{"compound": "EuGe2", "space_group": "P6/mmm", "system": "+2% biaxial strain in the (0001) plane", "method": "PET-OMat-S (machine-learned potential)", "volume [A^3/atom]": 25}
{"compound": "InGaAsBi", "space_group": "#25", "system": "-1.2% biaxial strain parallel to (100)", "method": "PET-MAD-S 1.6 (machine-learned potential)", "volume [A^3/atom]": 30}
{"compound": "NiCo₂RuSi₈", "space_group": "#123", "system": "under 4 GPa pressure", "method": "GFN1-xTB (tight binding)", "volume [A^3/atom]": 14}
{"compound": "AlIn₅As₆", "space_group": "#115", "system": "under 6 GPa pressure", "method": "DFT (r2SCAN)", "volume [A^3/atom]": 25}
{"compound": "SbMnO₃", "space_group": "#107", "method": "rev-vdW-DF2", "volume [A^3/atom]": 12}
{"compound": "fluorite-type CoSi2", "space_group": "Fm-3m", "system": "-2.25% biaxial strain in the (110) plane", "method": "GFN1-xTB (tight binding)", "volume [A^3/atom]": 13, "experimental value": "unstrained CoSi2 (Fm-3m): volume 12.87 Å³/atom (diffraction)"}
{"compound": "TaHf₃C₄", "space_group": "#123", "method": "PET-MAD-S 1.6 (machine-learned potential)", "volume [A^3/atom]": 12}
{"compound": "AlB₃Sb₄", "space_group": "#215", "method": "TPSS", "volume [A^3/atom]": 21}
{"compound": "HgPbS₂", "space_group": "#166", "method": "MACE-MPA-0 (machine-learned potential)", "volume [A^3/atom]": 24}
{"compound": "AlIn₆Sb₇", "space_group": "#119", "method": "PET-OMAD-S (machine-learned potential)", "volume [A^3/atom]": 34}
{"compound": "Ni₃Mn₃SbP₂", "space_group": "#174", "system": "-1.2% biaxial strain parallel to (0001)", "method": "DFT (PBE)", "volume [A^3/atom]": 13}
{"compound": "PtGeNi2Si4", "space_group": "P2/m", "method": "DFT (PBE)", "volume [A^3/atom]": 15}
{"compound": "L12 Ni₃Ge", "method": "MACE-MPA-0 (machine-learned potential)", "volume [A^3/atom]": 11}
{"compound": "WTeO₆", "space_group": "#225", "method": "DFT (PBEsol)", "volume [A^3/atom]": 13}
{"compound": "Ge₂SiN₄", "space_group": "#11", "system": "ε_[100] = -1%, uniaxial", "method": "DFT (PBEsol)", "volume [A^3/atom]": 12}
{"compound": "Ti₂Zr₂CN₃", "space_group": "#166", "system": "+0.75% biaxial strain parallel to (0001)", "method": "MACE-MPA-0 (machine-learned potential)", "volume [A^3/atom]": 11}
{"compound": "A15 V3Pt", "space_group": "Pm-3n", "method": "DFT (PBEsol)", "volume [A^3/atom]": 13, "experimental value": "volume 13.95 Å³/atom (diffraction)"}
{"compound": "GaAl4As5", "space_group": "R3m", "method": "PET-OMat-S+D3(BJ) (machine-learned potential)", "volume [A^3/atom]": 23}
{"compound": "Fe₃Mn", "space_group": "#166", "system": "-0.5% biaxial strain parallel to (11-20)", "method": "PET-OMat-S (machine-learned potential)", "volume [A^3/atom]": 11}
{"compound": "cesium silver antimony iodide (Cs₂AgSbI₆)", "space_group": "#123", "system": "+1.2% biaxial strain parallel to (100)", "method": "SevenNet-l3i5 (machine-learned potential)", "volume [A^3/atom]": 46}
{"compound": "LaAlSi", "space_group": "I41md", "method": "DFT (r2SCAN)", "volume [A^3/atom]": 23}
{"compound": "gallium(III) arsenide (GaAs)", "space_group": "#194", "method": "GFN1-xTB (tight binding)", "volume [A^3/atom]": 20, "experimental value": "GaAs (F-43m): volume 22.59 Å³/atom (diffraction)"}
{"compound": "MoWN₂", "space_group": "#44", "method": "DFT (PBE)", "volume [A^3/atom]": 10}
{"compound": "Al₂ScYN₄", "space_group": "#10", "method": "PET-OMat-S (machine-learned potential)", "volume [A^3/atom]": 11}